First-principles data

Within BEEF-vdW, CaMo2O8Pb (I-4) is found to have a frequency of the lowest Γ-point optical mode (negative values denote imaginary frequencies) of 75.49 cm-1, a threshold energy for strong absorption (10 per micrometer) of 3.261 eV, a reflectance at 589 nm of 17.53 %, a refractive index at 589 nm of 2.440, an extinction coefficient at 589 nm of 0.000 and a refractive index at 193 nm of 2.485.
B1 FNa (+0.8% isotropic strain within the (001) plane) was studied in DFT-PBEsol, where its frequency of the lowest Γ-point optical mode (negative values denote imaginary frequencies) equals 229.1 cm-1, its orientationally averaged electronic relative permittivity εr,∞ equals 1.880, its long-wavelength refractive index n∞ averaged over polarisation directions equals 1.371 and its ne − no equals -0.002. Experiment gives unstrained FNa (Fm-3m) an electronic permittivity of 1.74. Experiment gives unstrained FNa (villiaumite, cubic, Fm-3m) a refractive index of 1.328 (at 589 nm, approximate value).
Within DFT (LDA), CS2 (P42/mnm) is found to have a frequency of the lowest Γ-point optical mode (negative values denote imaginary frequencies) of 50.66 cm-1.
Within PET-OMat-S (machine-learned potential), AgCu4Nb (F-43m) is found to have a frequency of the lowest Γ-point optical mode (negative values denote imaginary frequencies) of 91.16 cm-1.
Fe3MnSi4 (R3) was studied in MACE-MPA-0 (machine-learned potential), where its frequency of the lowest Γ-point optical mode (negative values denote imaginary frequencies) equals 161.9 cm-1.
Within DFT (LDA), In4PdZn (P4/mmm) is found to have a frequency of the lowest Γ-point optical mode (negative values denote imaginary frequencies) of 74.49 cm-1.
Within r2SCAN+D3(BJ), C14H9I (Pnma) (under 6 GPa) is found to have a frequency of the lowest Γ-point optical mode (negative values denote imaginary frequencies) of 19.79 cm-1.
Within SevenNet-l3i5 (machine-learned potential), Ir6NbTi5 (Immm) is found to have a frequency of the lowest Γ-point optical mode (negative values denote imaginary frequencies) of 48.12 cm-1.
Co2PdPt (P3m1) was studied in PET-OMat-S (machine-learned potential), where its frequency of the lowest Γ-point optical mode (negative values denote imaginary frequencies) equals 62.07 cm-1.
In3Sn (P63/mmc) was studied in MACE-MPA-0 (machine-learned potential), where its frequency of the lowest Γ-point optical mode (negative values denote imaginary frequencies) equals 15.65 cm-1.
Nb2CrMn3Ni6 (C2/m) was studied in PET-OMat-S (machine-learned potential), where its frequency of the lowest Γ-point optical mode (negative values denote imaginary frequencies) equals 105.5 cm-1.
Within rVV10, C3H5AuFN (P21/m) is found to have a frequency of the lowest Γ-point optical mode (negative values denote imaginary frequencies) of 30.67 cm-1.
Within PET-MAD-S 1.6 (machine-learned potential), CNb3Pb (Cmcm) is found to have a frequency of the lowest Γ-point optical mode (negative values denote imaginary frequencies) of 65.96 cm-1.
NiAu2 (C2/m) was studied in DFT-PBEsol, where its frequency of the lowest Γ-point optical mode (negative values denote imaginary frequencies) equals 68.89 cm-1.
Within PET-MAD-S 1.6 (machine-learned potential), Zr4SiCdC2 (P-6m2) is found to have a frequency of the lowest Γ-point optical mode (negative values denote imaginary frequencies) of 61.18 cm-1.
Cr3Te4 (R-3) was studied in PET-OMat-S (machine-learned potential), where its frequency of the lowest Γ-point optical mode (negative values denote imaginary frequencies) equals 67.11 cm-1.
CrMo2NNi (P4/mmm) was studied in MACE-MPA-0 (machine-learned potential), where its frequency of the lowest Γ-point optical mode (negative values denote imaginary frequencies) equals 85.70 cm-1.
Within SevenNet-0 (machine-learned potential), AsAuCs2 (Cmcm) is found to have a frequency of the lowest Γ-point optical mode (negative values denote imaginary frequencies) of 14.96 cm-1.
Within MACE-MPA-0 (machine-learned potential), Co7Fe (Imm2) is found to have a frequency of the lowest Γ-point optical mode (negative values denote imaginary frequencies) of 93.05 cm-1.
Within MACE-MPA-0 (machine-learned potential), Ca4GaO8Ta (Cmmm) is found to have a frequency of the lowest Γ-point optical mode (negative values denote imaginary frequencies) of -165.2 cm-1.
BiN3Pu4 (Pm-3m) was studied in PET-OMat-S (machine-learned potential), where its frequency of the lowest Γ-point optical mode (negative values denote imaginary frequencies) equals -169.7 cm-1.
Within PET-OMAD-S (machine-learned potential), Mg2CdBN3 (P63/mmc) is found to have a frequency of the lowest Γ-point optical mode (negative values denote imaginary frequencies) of 26.46 cm-1.
Within MACE-MPA-0 (machine-learned potential), Bi2SbTi3 (Cmcm) is found to have a frequency of the lowest Γ-point optical mode (negative values denote imaginary frequencies) of 39.60 cm-1.
Within vdW-DF-cx, BaCu2S2 (I4/mmm) (+0.75% uniaxial strain along [110]) is found to have a frequency of the lowest Γ-point optical mode (negative values denote imaginary frequencies) of 81.55 cm-1.
Within PET-OMAD-S (machine-learned potential), Bi2KLaLi2 (P-3m1) is found to have a frequency of the lowest Γ-point optical mode (negative values denote imaginary frequencies) of 64.73 cm-1.
Fe7Pt3PdNi3 (P4mm) was studied in DFT-PBEsol, where its frequency of the lowest Γ-point optical mode (negative values denote imaginary frequencies) equals 39.02 cm-1.
Within DFT-PBEsol, Hf4N4Zr (I4/m) is found to have a frequency of the lowest Γ-point optical mode (negative values denote imaginary frequencies) of 128.3 cm-1.
NaTaO3 (Fd-3m) was studied in DFT-PBEsol, where its frequency of the lowest Γ-point optical mode (negative values denote imaginary frequencies) equals 28.20 cm-1, its orientationally averaged electronic relative permittivity εr,∞ equals 4.375, its long-wavelength refractive index n∞ averaged over polarisation directions equals 2.092 and its ne − no equals 0.000.
Within MACE-MPA-0 (machine-learned potential), CoNa2NiO4 (C2/m) is found to have a frequency of the lowest Γ-point optical mode (negative values denote imaginary frequencies) of 154.0 cm-1.
Within PET-MAD-S 1.6 (machine-learned potential), Ag2CdSe4Si (I-42m) is found to have a frequency of the lowest Γ-point optical mode (negative values denote imaginary frequencies) of 27.32 cm-1.
Within SevenNet-l3i5 (machine-learned potential), In2Mg2NiPdZr2 (P-4m2) is found to have a frequency of the lowest Γ-point optical mode (negative values denote imaginary frequencies) of -33.13 cm-1.
CsRbK2Cl4 (P2/m) was studied in PET-MAD-S 1.6 (machine-learned potential), where its frequency of the lowest Γ-point optical mode (negative values denote imaginary frequencies) equals 43.95 cm-1.